DFT results

## HfS₃ (P2₁/m), substitutional iodine on the sulfur site (IS) (site 1 of 3), under +1.5% of biaxial strain in the (001) plane, 4.17% I
r²SCAN0 results
remark: doubtful: a missing or small moment may come from starting with too little spin, or none
calculated largest gap near EF: 0.250 eV
calculated energy gap between occupied and unoccupied states: 0.000 eV
cell spin magnetic moment: 0.000 Bohr magnetons
largest atomic spin magnetic moment: 0.000 Bohr magnetons
experiment: undoped HfS3 (monoclinic P2_1/m, P21/m): band gap = 2.45 eV (single crystal, UV-VIS absorption)

## SnZn₂GeN₄ (Pc)
DFT-PBE results
calculated largest gap near EF: 0.783 eV
calculated energy gap between occupied and unoccupied states: 0.783 eV

## ZnMgO₂ (P3m1)
optB88-vdW results
calculated largest gap near EF: 2.449 eV
calculated energy gap between occupied and unoccupied states: 2.449 eV
experiment: ZnMgO2 (alloy, P63mc): band gap = 4.5 eV (film)

## AlGa₃Sb₄ (Cm)
DFT-PBE results
calculated largest gap near EF: 0.293 eV
calculated energy gap between occupied and unoccupied states: 0.293 eV

## ReNCl₄ (I4), neutral missing chlorine atom (VCl), 24-atom cell
hybrid DFT (HSE06) results
calculated largest gap near EF: 1.416 eV
calculated energy gap between occupied and unoccupied states: 0.173 eV
cell spin magnetic moment: 1 Bohr magnetons
largest atomic spin magnetic moment: 0.785 Bohr magnetons

## cubic perovskite TiSrO₃, substitutional tantalum on the titanium site (TaTi), 1 in 8
DFT-PBE results
calculated largest gap near EF: 2.014 eV
calculated energy gap between occupied and unoccupied states: 0.000 eV
experiment: undoped TiSrO3 (Pm-3m): band gap = 3.2 eV (298 K)

## orthorhombic tridymite (SiO₂) (C222₁), neutral missing oxygen atom (VO) (site 2 of 3), 36-atom cell
DFT-PBE results
calculated largest gap near EF: 5.335 eV
calculated energy gap between occupied and unoccupied states: 5.335 eV
experiment: undoped SiO2 (phase not stated): band gap = 9.0 eV (indirect)

## Al₂Sc₂Y₃N₇ (R3m)
hybrid DFT (HSE06) results
calculated largest gap near EF: 1.099 eV
calculated energy gap between occupied and unoccupied states: 1.099 eV

## ZrHf3O8 (Pmmm), neutral Zr-on-Hf antisite (site 3 of 3), 24-atom cell
PBEsol0 results
calculated largest gap near EF: 6.017 eV
calculated energy gap between occupied and unoccupied states: 6.017 eV

## Al₅InN₆ (Cm), substitutional tin on the aluminum site (SnAl) (site 5 of 5), 1 in 15
SCAN results
calculated largest gap near EF: 2.478 eV
calculated energy gap between occupied and unoccupied states: 0.000 eV

## Zn₄Mg₂S₃Se₃ (P3m1), substitutional aluminum on the zinc site (AlZn) (site 2 of 4), 1 in 12
DFT-PBEsol results
calculated largest gap near EF: 1.371 eV
calculated energy gap between occupied and unoccupied states: 0.000 eV

## GeSi5N8 (Pm), neutral Si interstitial, 28-atom cell
PBEsol0 results
calculated largest gap near EF: 3.496 eV
calculated energy gap between occupied and unoccupied states: 0.118 eV

## R-Nb₂O₅, substitutional tantalum on the niobium site (TaNb), 1 in 8
DFT-PBEsol results
calculated largest gap near EF: 2.105 eV
calculated energy gap between occupied and unoccupied states: 2.105 eV
experiment: undoped Nb2O5 (phase not stated): band gap = 3.4 eV (approximate)

## Ga8P7As (F-43m)
DFT-PBEsol results
calculated largest gap near EF: 1.310 eV
calculated energy gap between occupied and unoccupied states: 1.310 eV

## TlBiS2 (R-3m), P substituting for S, under +1.5% of biaxial strain in the (0001) plane, 25% P
DFT (r2SCAN) results
calculated largest gap near EF: 0.255 eV
calculated energy gap between occupied and unoccupied states: 0.000 eV
experiment: undoped TlBiS2 (R-3m): band gap = 0.4 eV

## Cd₂Mg₂STe₃ (Pmm2), neutral missing tellurium atom (VTe) (site 2 of 2), 32-atom cell
HSE06@PBE results
calculated largest gap near EF: 2.194 eV
calculated energy gap between occupied and unoccupied states: 2.194 eV

## Al₃Ga₂P₅ (Cm), neutral missing phosphorus atom (VP) (site 1 of 5), 30-atom cell
r²SCAN0 results
remark: doubtful: the run may have ended in a false, metastable or unconverged electronic or spin state
calculated largest gap near EF: 1.654 eV
calculated energy gap between occupied and unoccupied states: 0.000 eV
cell spin magnetic moment: 0.000 Bohr magnetons
largest atomic spin magnetic moment: 0.000 Bohr magnetons

## alpha-WO₃ (P4/nmm), substitutional fluorine on the oxygen site (FO) (next to 1 W), under -0.8% of biaxial strain in the (001) plane, 1 in 24
revPBE results
remark: doubtful: it relaxed to a cell whose proportions differ from the given one's by over 8%
calculated largest gap near EF: 0.547 eV
calculated energy gap between occupied and unoccupied states: 0.000 eV
experiment: WO3 (P21/c): band gap = 2.6 eV (n-type)

## SnSi5 (Cm), C substituting for Sn, 1 in 5
DFT (LDA) results
calculated largest gap near EF: 0.377 eV
calculated energy gap between occupied and unoccupied states: 0.377 eV

## Sc₄Se₃Te₃, isolated sheet
hybrid DFT (HSE06) results
calculated largest gap near EF: 1.462 eV
calculated energy gap between occupied and unoccupied states: 1.462 eV

## wurtzite AlN (P63mc), neutral Al vacancy, under +1% of biaxial strain in the (0001) plane, 36-atom cell
HSE06+D3(BJ)-ATM results
calculated largest gap near EF: 3.057 eV
calculated energy gap between occupied and unoccupied states: 0.890 eV
cell spin magnetic moment: 3 Bohr magnetons
largest atomic spin magnetic moment: 0.491 Bohr magnetons
experiment: undoped AlN (2H, P63mc): band gap = 6.2 eV (direct)

## Ta₂O₅ (Cmmm)
DFT-PBE results
calculated largest gap near EF: 2.195 eV
calculated energy gap between occupied and unoccupied states: 2.195 eV
experiment: Ta2O5 (phase not stated): band gap = 3.85 eV (crystalline)

## ZnMg₅O₆ (P6̄m2)
PBEsol+D3(BJ) results
calculated largest gap near EF: 2.626 eV
calculated energy gap between occupied and unoccupied states: 2.626 eV

## cotunnite-type CaH2 (Pnma), Y substituting for Ca, 1 in 8
optB86b-vdW results
calculated largest gap near EF: 2.927 eV
calculated energy gap between occupied and unoccupied states: 0.000 eV